Computed values

- MnSn (Pnma): r2SCAN meta-GGA largest atomic magnetic moment 3.84 μ_B, volume magnetization μ_0M 0.00 T, unsigned degree of spin polarisation at E_F 0.00 %, magnetic energy difference ΔE = E_other − E_FM (lowest-energy other order) -95 meV per magnetic atom
- Mg2TaN3 (C2/m): HSE06 hybrid DFT computed band gap 2.18 eV
- G-phase Ti6Co7Al16: r2SCAN meta-GGA magnetic moment 0.13 μ_B/atom
- Co3PtN (Pm-3m): r2SCAN meta-GGA magnetic moment 1.12 μ_B/atom
- double perovskite Sr2NiWO6 (I4/m): r2SCAN meta-GGA largest atomic magnetic moment 1.66 μ_B, volume magnetization μ_0M 0.00 T, magnetic energy difference ΔE = E_other − E_FM (lowest-energy other order) -24 meV per magnetic atom; vs observed: ordered moment = 1.9 μB (tetragonal B-site ordered double perovskite, for Ni, 1.5 K, neutron powder diffraction)
- InCl (Pm-3m): HSE06 hybrid DFT computed smallest valence-to-conduction band separation at the same k-point 1.64 eV
- Li16La7Co8InH64 (P-3m1): r2SCAN meta-GGA magnetic moment 0.00 μ_B/atom
- Ba3Lu2O5Cl2 (I4/mmm): r2SCAN meta-GGA volumetric mass density 6.46 g/cc, signed distance to the hull of all other phases (positive above) -10 meV per atom, atomisation energy per atom 5.98 eV atom⁻¹
- CuCd2InSe4 (Cm): r²SCAN+rVV10 shear elastic modulus 17 GPa, Young's modulus E 47 GPa
- YAgF4 (Pnma), (001) surface: r2SCAN meta-GGA VBM depth below vacuum 6.06 eV
- CaSc2Pt3 (P4/mmm): r2SCAN meta-GGA shear elastic modulus 40 GPa, Young's modulus E 108 GPa
- V5MoNi2 (P-4m2): r2SCAN meta-GGA magnetic moment 0.20 μ_B/atom